Calculated properties

Calculations on Hf substituting for Zr in Zr4FeCo (I422) (1 in 16) with r2SCAN yield a lattice parameter a of 6.252 Å, a unit-cell edge length c of 5.670 Å, an avg. dopant–NN distance (4 neighbors) of 2.688 Å and a ΔV_atom/V_atom of -0.240 %.
Calculations on substitutional Ni on the Pd site (next to 1 In, 6 Pd and 7 Ti) in InPd3Ti2 (P-3m1) (1 in 18) with r2SCAN yield a lattice parameter a of 4.482 Å, a unit-cell edge length c of 11.16 Å, an avg. dopant–NN distance (14 neighbors) of 2.893 Å and a ΔV_atom/V_atom of -0.698 %.
Calculations on Ba2RhNi2 (R-3m) with PBEsol yield a lattice parameter a of 4.230 Å, a unit-cell edge length c of 27.57 Å, a D_calc of 5.770 g cm⁻³, an average nearest-neighbor distance of 2.571 Å and a shortest interatomic contact of 2.463 Å.
Calculations on substitutional Sn on the B site in chalcopyrite CuBS2 (1 in 8) with r2SCAN yield a lattice parameter a of 5.045 Å, a unit-cell edge length c of 9.441 Å, an avg. dopant–NN distance (4 neighbors) of 2.488 Å and a ΔV_atom/V_atom of 6.703 %.
With PBEsol, we obtain for Mn4Pd3Co2 (C2/m) a lattice parameter a of 10.75 Å, a lattice constant b of 3.811 Å, a unit-cell edge length c of 5.933 Å, a D_calc of 9.313 g cm⁻³, an average nearest-neighbor distance of 2.460 Å and an interaxial angle β in the conventional cell of 105.5 °.
With PBEsol, we obtain for substitutional Ga on the Cd site in alpha-CdUO4 (1 in 4) a lattice parameter a of 3.769 Å, a unit-cell edge length c of 17.98 Å, an avg. dopant–NN distance (8 neighbors) of 2.267 Å and a ΔV_atom/V_atom of -1.005 %.
With r2SCAN, we obtain for substitutional B on the Si site in ordered Ge0.875Si0.125 (P21/m) (1 in 4) a lattice parameter a of 9.409 Å, a lattice constant b of 3.932 Å, a unit-cell edge length c of 9.432 Å, an avg. dopant–NN distance (4 neighbors) of 2.128 Å and a ΔV_atom/V_atom of -2.814 %.
Calculations on substitutional Zn on the Co site in Co3FeMg2 (R-3m) (1 in 12) with PBEsol yield a lattice parameter a of 4.828 Å, a unit-cell edge length c of 11.59 Å, an avg. dopant–NN distance (6 neighbors) of 2.451 Å and a ΔV_atom/V_atom of 1.414 %.
Calculations on Ti substituting for Ta in ScTa2Al4 (I4/mmm) (1 in 8) with r2SCAN yield a lattice parameter a of 6.754 Å, a unit-cell edge length c of 5.407 Å, an avg. dopant–NN distance (10 neighbors) of 2.768 Å and a ΔV_atom/V_atom of -0.178 %.
Calculations on substitutional In on the Mg site in Zn2MgS2Se (Cm) (1 in 6) with r2SCAN yield a lattice parameter a of 13.07 Å, a lattice constant b of 3.952 Å, a unit-cell edge length c of 5.629 Å, an avg. dopant–NN distance (4 neighbors) of 2.671 Å and a ΔV_atom/V_atom of 1.625 %.
Calculations on In4TeSe2S (Pm) with r2SCAN+D3(BJ) yield a lattice parameter a of 7.003 Å, a lattice constant b of 4.063 Å, a unit-cell edge length c of 8.949 Å, a D_calc of 5.252 g cm⁻³, an average nearest-neighbor distance of 2.627 Å and an interaxial angle β in the conventional cell of 105.3 °.
With r2SCAN, we obtain for substitutional P on the C site (site 3 of 4) in Nb3Ti3Hf2C4 (P3m1) (1 in 16) a lattice parameter a of 3.136 Å, a unit-cell edge length c of 20.08 Å, an avg. dopant–NN distance (6 neighbors) of 2.329 Å and a ΔV_atom/V_atom of 1.644 %.
Calculations on ordered YIn1.5Al1.5N4 (P-4) with HSE06 yield a lattice parameter a of 4.832 Å and a unit-cell edge length c of 9.553 Å.
With PBEsol, we obtain for Ti2C (I41/amd) a lattice parameter a of 6.050 Å and a unit-cell edge length c of 8.536 Å.
With PBEsol, we obtain for BiIn (P4/nmm) a lattice parameter a of 4.900 Å and a unit-cell edge length c of 4.879 Å. In the lab, it shows a = 4.959, c = 4.84 Å (15 K, quoted from Kubiak and Janczak).
With r2SCAN, we obtain for substitutional Sr on the K site (8-fold site) in K2P3 (Fddd) (1 in 16) a lattice parameter a of 8.246 Å, a lattice constant b of 14.81 Å, a unit-cell edge length c of 18.52 Å, an avg. dopant–NN distance (8 neighbors) of 3.301 Å and a ΔV_atom/V_atom of -1.936 %.
With r2SCAN, we obtain for Zn5Zr2Sc (I4/mmm) a lattice parameter a of 4.470 Å, a unit-cell edge length c of 13.63 Å, a D_calc of 6.759 g cm⁻³, an average nearest-neighbor distance of 2.750 Å and a shortest interatomic contact of 2.730 Å.
With r2SCAN+rVV10, we obtain for Cr substituting for Sb in SnSb2Te4 (R-3m) (1 in 8) a lattice parameter a of 4.301 Å, a unit-cell edge length c of 41.96 Å, an avg. dopant–NN distance (6 neighbors) of 2.840 Å and a ΔV_atom/V_atom of -1.762 %.
Calculations on Cu2PtRh (P4/mmm) with r2SCAN yield a lattice parameter a of 3.847 Å and a unit-cell edge length c of 3.548 Å.
Calculations on substitutional K on the Sr site in Pd7ScSr2P3 (I-4m2) (1 in 4) with r2SCAN yield a lattice parameter a of 4.155 Å, a unit-cell edge length c of 26.89 Å, an avg. dopant–NN distance (15 neighbors) of 3.212 Å and a ΔV_atom/V_atom of -0.122 %.
Calculations on Sn5Ge2Si9 (P1) with r2SCAN yield a lattice parameter a of 4.065 Å, a lattice constant b of 7.154 Å and a unit-cell edge length c of 14.10 Å.
Calculations on In substituting for Sn (next to 3 S) in Sn2SSe (R3m) (1 in 14) with rVV10 yield a lattice parameter a of 4.073 Å, a unit-cell edge length c of 23.70 Å, an avg. dopant–NN distance (3 neighbors) of 2.987 Å and a ΔV_atom/V_atom of -0.631 %.
Calculations on ordered Cu2ZnSnTe0.5S2.5Se (P1) (close pair) with HSE06 yield a lattice parameter a of 7.938 Å, a lattice constant b of 10.49 Å, a unit-cell edge length c of 10.48 Å and a closest separation of the Te atom pair of 3.642 Å.
With r2SCAN, we obtain for substitutional Co on the Li site in CrLi2O2F (P-3m1) (1 in 8) (remark: not the ground state) a lattice parameter a of 2.920 Å, a unit-cell edge length c of 7.077 Å, an avg. dopant–NN distance (6 neighbors) of 2.127 Å and a ΔV_atom/V_atom of 1.540 %.